rock-salt PbTe (space group Fm-3m)
functional: DFT-r2SCAN
incompressibility: 42 GPa
measured: bulk modulus 41 GPa (cubic, polycrystal, 293 K)

indium(III) nitride (InN)
functional: r²SCANh
incompressibility: 146 GPa
measured: bulk modulus 144 GPa (wurtzite, X-ray diffraction)

beryl (Be3Al2Si6O18)
functional: rev-vdW-DF2
incompressibility: 173 GPa
measured: bulk modulus 181.09 GPa (beryl, single crystal, 298 K, adiabatic, sample of density 2.698 g/cm3, Hill average from single-crystal elastic constants, ultrasonic pulse)

rock-salt yttrium antimonide (space group Fm-3m)
functional: vdW-DF-cx
incompressibility: 66 GPa
measured: bulk modulus 66 GPa (NaCl type)

iron pyrite (FeS2)
functional: DFT-PBE
incompressibility: 157 GPa
measured: bulk modulus 142.7 GPa (295 K, Voigt-Reuss-Hill average of measured elastic constants)

FeAl2O4 (space group Fd-3m)
functional: r²SCAN0
incompressibility: 220 GPa
measured: bulk modulus 210.3 GPa (spinel, 298 K, adiabatic, ultrasonic pulse)

potassium tetracyanocadmate (K2Cd(CN)4) (space group Fd-3m)
functional: r²SCAN+rVV10
incompressibility: 18 GPa

pyrochlore ytterbium titanate
functional: revPBE+D3
incompressibility: 178 GPa
measured: bulk modulus 219 GPa (high-pressure X-ray diffraction)

spinel ZnGa2O4 (space group Fd-3m)
functional: r²SCANh
incompressibility: 205 GPa
measured: bulk modulus 233 GPa (spinel)

chalcopyrite cadmium germanium arsenide (space group I-42d)
functional: r²SCAN+D4
incompressibility: 63 GPa
measured: bulk modulus 69.9 GPa (from the measured elastic constants of Hailing et al. 1982)

sillenite-type bismuth silicon oxide
functional: vdW-DF-cx
incompressibility: 66 GPa
measured: bulk modulus 63 GPa (powder, synchrotron X-ray diffraction under pressure)

body-centered tetragonal niobium dioxide (space group I4_1/a)
functional: PBE0
incompressibility: 243 GPa
measured: bulk modulus 234.19 GPa (tetragonal, 296 K, isothermal, Hill average from single-crystal constants, ultrasonic pulse)

H-phase AlTi2N
functional: optB88-vdW
incompressibility: 156 GPa
measured: bulk modulus 169 GPa (powder, synchrotron X-ray diffraction in a diamond anvil cell to about 50 GPa)

perovskite OsNaO3
functional: HSEsol
incompressibility: 176 GPa
measured: bulk modulus 152 GPa (orthorhombic perovskite, synchrotron XRD compression to 41 GPa)

Sr(NO3)2 (space group Pa-3)
functional: BLYP
incompressibility: 25 GPa
measured: bulk modulus 33.7 GPa (at 293 K)

indium(III) antimonide (InSb)
functional: vdW-DF-cx
incompressibility: 42 GPa
measured: bulk modulus 48.1 GPa (single crystal, 0 K, ultrasonic pulses)

fluorite-type Ga2Au
functional: LAK
incompressibility: 62 GPa

AlTa4C3 MAX phase
functional: rev-vdW-DF2
incompressibility: 242 GPa
measured: bulk modulus 261 GPa (high-pressure X-ray diffraction)

tungsten tetraboride (WB4) (space group P6_3/mmc)
functional: rVV10
incompressibility: 290 GPa
measured: WB4 (hexagonal hP10, P63/mmc): bulk modulus 262.5 GPa (single crystal, 295 K, single-crystal X-ray diffraction under pressure to 54 GPa)

D03 GaFe3 (space group Fm-3m)
functional: AM05
incompressibility: 207 GPa

manganese tetraboride (MnB4) (space group P2_1/c)
functional: r²SCAN+D4
incompressibility: 286 GPa
measured: bulk modulus 254 GPa (monoclinic, Peierls-distorted, synchrotron powder X-ray diffraction in diamond anvil cell)

BaB6 (space group Pm-3m)
functional: revTPSS
incompressibility: 148 GPa

rock-salt vanadium mononitride (space group Fm-3m)
functional: PBE+D3
incompressibility: 338 GPa
measured: VN (B1, Fm-3m): bulk modulus 268 GPa (film on MgO substrate)

skutterudite cobalt triarsenide
functional: r²SCAN+rVV10
incompressibility: 128 GPa
measured: bulk modulus 101 GPa (skutterudite)